DFT results

BaGdO₃ (barium gadolinium oxide) in Imma by r2SCAN -> Curie point 340 K, mean-field ordering temperature 426 K, paramagnetic Curie–Weiss temperature 426 K, magnon bandwidth W 59 meV
W-Ru-Ga compound WRu₅Ga₄ in P4/mmm by r2SCAN -> Ga 4p electron count per atom (filled states) 2.0, E_F-referenced center of mass of the occupied Ga 4p partial DOS -4.09 eV
ScAsO₄·H₂O in P1̄ by HSE06 -> computed energy band gap 6.52 eV
Cs₃PuF₇ (cesium plutonium fluoride) in Cm by r2SCAN+U -> magnetic moment on the plutonium atom 3.53 μ_B
Ca₃Ir₂C (calcium iridium carbide) in C2/c by r2SCAN -> 3d-projected local density of states at the Fermi level per eV per calcium atom 0.29, 5d-projected local density of states at the Fermi level per eV per iridium atom 0.40, 2p-projected local density of states at the Fermi level per eV per carbon atom 0.56
CaMoO3 in C2/c by r2SCAN+U -> B/G ratio 2.38, longitudinal wave velocity 7.36 km/s, v_t 3.82 km/s, average sound speed v_avg 4.27 km/s, Debye temperature 553 K, theoretical minimum κ_L 1.6 W/(m K)
Sc-Rh-Cu-Au compound ScRhCuAu in Pmmm by r2SCAN -> L* (CIELAB colour) 83, CIELAB red-green coordinate a* -1, color parameter b* 1, chroma (C*_ab) 2
Ti₂Ge₃Si in C222₁ by r2SCAN -> imaginary part of the interband dielectric function at 3 eV 21, imaginary part of the interband dielectric function at 5 eV 17
Sr₂GeS₄ in Pnma by r2SCAN+rVV10 -> Ge 4s electron count per atom (filled states) 1.2, band center ε_4s − E_VBM of occupied Ge states -9.45 eV, Ge 4p electron count per atom (filled states) 2.2, S 3p electron count per atom (filled states) 5.0, band center ε_3p − E_VBM of occupied S states -1.34 eV
Cu-In-Ga compound CuInGa₃ in P2₁/m by r2SCAN -> magnitude of C_Q(In) 139 MHz, highest nuclear quadrupole resonance frequency of indium 22.6 MHz
ScTaIr₂Sb₂ (scandium tantalum iridium antimonide) in Pmn2₁ by r2SCAN -> single-crystal elastic constant C44 81.0 GPa, single-crystal elastic constant C55 79.2 GPa, single-crystal elastic constant C66 66.3 GPa
BaLaS2 in P63/mmc by r2SCAN+rVV10 -> plasma frequency 3.38 eV, √⟨v_F²⟩ 5.12 ×10⁵ m/s, ρ_0λ product 23.0 ×10⁻¹⁶ Ω m², min. plasma freq. 3.35 eV, ω_p,max 3.42 eV, product of bulk resistivity and mean free path (ρ_0λ) along the optimal axis 21.8 ×10⁻¹⁶ Ω m²
aluminum selenate (Al₂(SeO₄)₃) in Pbcn by r2SCAN -> mean atomic volume 12.7 Å³/atom
Zr-Bi compound ZrBi₂ in I4/mcm by r2SCAN+rVV10 -> imaginary part of the interband dielectric function at 0.5 eV 33, imaginary part of the interband dielectric function at 0.75 eV 40, imaginary part of the interband dielectric function at 1 eV 31, imaginary part of the interband dielectric function at 1.25 eV 33, imaginary part of the interband dielectric function at 1.5 eV 31, imaginary part of the interband dielectric function at 2 eV 33
FeCo5Ni12 in Cmmm by r2SCAN -> d_NN(Co–Co) 2.43 Å, d_NN(Ni–Ni) 2.45 Å, Fe–Ni nearest-neighbor distance 2.47 Å
MoOF₂ in Immm by HSE06 -> maximum absolute local magnetic moment on Mo (atomic-sphere integration) 1.08 μ_B, maximum absolute local magnetic moment on O (atomic-sphere integration) 0.10 μ_B
CaMg₇Si₈O₂₄ in P1 by r2SCAN shifted to the HSE06 gap -> n_∞ 1.63, electronic contribution to the dielectric constant 2.65, index of refraction at 589 nm 1.64, Δn(λ → ∞) 0.016, birefringence at a wavelength of 589 nm 0.016, Abbe coefficient 79
NiCo₄VS₈ (nickel cobalt vanadium sulfide) in R3m by r2SCAN -> pressure coefficient of the band gap dE_g/dP -18.4 meV/GPa, computed derivative of the band gap with respect to ln V 2.27 eV, computed rate of change of the minimum vertical gap with the natural logarithm of volume 1.29 eV, logarithmic derivative of the magnetic moment with respect to volume 0.90, bulk modulus under hydrostatic loading 123 GPa
Y-Zn-Sn compound Y₅Zn₂Sn in I4/mcm, 119Sn Mössbauer spectrum by r2SCAN -> isomer shift at Sn nuclei (CaSnO₃ or SnO₂ standard) 1.70 mm/s, ΔE_Q(Sn) 0.39 mm/s, EFG V_zz (Sn) -4.73 ×10²¹ V/m², Sn-site field-gradient asymmetry parameter 0.00
Ag₅Se₂F in Cm by r2SCAN -> real permittivity ε′ at 633 nm 8.0, imaginary part of the dielectric constant at a wavelength of 633 nm 8.6
Ba-Au-In compound Ba₃Au₃In₈ in C2/m by r2SCAN -> Au–In nearest-neighbor distance 2.82 Å, Ba–In nearest-neighbor distance 3.45 Å
Ni8Ga2Sb in C2/m by r2SCAN -> Sb 5s electron count per atom (filled states) 1.6, E_F-referenced center of mass of the occupied Sb 5s partial DOS -11.09 eV, Sb 5p electron count per atom (filled states) 3.6, E_F-referenced center of mass of the occupied Sb 5p partial DOS -5.29 eV
Li₂CdGe (lithium cadmium germanide) in Fm3̄m by r2SCAN -> G-modulus 17.0 GPa, elastic modulus (E) 45.2 GPa, Poisson's ratio 0.33, mass per unit volume 5.08 g/cc, bulk modulus under hydrostatic loading 45.1 GPa, elastic anisotropy index Aᵁ 21
strontium metaniobate (SrNb₂O₆) in Pbam by r2SCAN+SOC -> r²SCAN energy gap with spin-orbit interaction 3.12 eV; vs experimental value: SrNb2O6 (P21/c): band gap 4.18 eV (powder, UV-vis diffuse reflectance absorption edge)
Sc-Cu-Al compound ScCu₆Al₆ in Immm by r2SCAN -> reflectance dip wavelength 420 nm, R_min at the reflectivity dip 54 %
RbNa2BeF6 in C2/c by r2SCAN -> mean atomic volume 18.1 Å³/atom
Rb3KCe2Se6 in C2/m by r2SCAN+rVV10 -> mean atomic volume 33.0 Å³/atom
Ba-Ag compound BaAg₃ in R3̄m by r2SCAN -> G-modulus 17.5 GPa, elastic modulus (E) 46.1 GPa, Poisson's ratio 0.32, mass per unit volume 6.99 g/cc, bulk modulus under hydrostatic loading 40.7 GPa, elastic anisotropy index Aᵁ 1.5
V-Mo-Pt compound V₂MoPt in P4/mmm by r2SCAN -> ratio of absorption cross-section to particle volume for a small sphere suspended in water at wavelengths of 400 to 700 nm 9.0 μm²/μm³, ratio of absorption cross-section to particle volume for a small sphere suspended in water at wavelengths of 700 to 1350 nm 3.8 μm²/μm³
Ra₂LuBiO₆ (radium lutetium bismuth oxide) in Fm3̄m by HSE06 -> computed energy band gap 3.11 eV
BaYAuTe₃ (barium yttrium gold telluride) in Cmcm by r2SCAN+rVV10 shifted to the HSE06 gap -> n_a(589 nm) 3.45, refractive index n along [010] at λ = 589 nm 3.43, refractive index along the c axis at 589 nm 3.54
Mg-Ag compound Mg₅Ag₂ in Ibam by r2SCAN -> resistivity × MFP, worst axis 12.7 ×10⁻¹⁶ Ω m²